DFT results

SrTa2O6 [Pnma]
functional: DD-r2SCANH
calculated widest gap near the Fermi level: 5.721 eV
calculated gap between filled and empty levels: 5.721 eV
experiment: band gap = 4.4 eV (powder, diffuse-reflection absorption spectroscopy)